First-principles data

* CdPt4Ba [F-43m], -2% (001) biaxial strain: HSE06 density of states within about 0.2 eV of the Fermi energy 0.473 states/eV per atom, strain energy Es 9.280 meV atom⁻¹, direction-averaged in-plane stress σip (positive for tension) -4.088 GPa
* Cu4PtRuMg2 [I4/mmm]: PBEsol polycrystalline transverse sound velocity 2.478 km s⁻¹, Debye temperature from elastic constants 349.2 K
* SrCu2Ga3 [P6/mmm], on the lattice of SrPd2Ga3: r²SCAN product of resistivity and electron mean free path along the c direction 13.02 10⁻¹⁶ Ω m²
* NbAlO4 [F-43m], at 8 gigapascals: PBEsol lowest ω_opt(Γ) (< 0 if imaginary) -152.1 1/cm, ⟨ε∞⟩ 2.316, polarization-averaged long-wavelength refractive index 1.522, Δn (ne − no) 0.000
* Mo3Ti [Fm-3m]: PBEsol density of states within about 0.2 eV of the Fermi energy 0.778 states/eV per atom, average vF 5.731 10⁵ m/s, polarization-averaged intraband plasma energy 7.529 eV, mean ρ0 × λ over crystal directions 6.540 10⁻¹⁶ Ω m²
* Sn2Rh [Fm-3m]: HSE06 V/N 21 Å^3/atom [experiment: Sn2Rh (I4/mcm): volume = 19.37 Å³/atom (diffraction)]
* Sb2Te2Se [P2_1/m]: r²SCAN0 computed Eg^dir 1.317 eV [experiment: Sb2Te2Se (alloy, R-3m): band gap = 0.24 eV (300 K, infrared transmission)]
* LiTa2 [P2_1/m], at 5 gigapascals: HSE06 V/N 17 Å^3/atom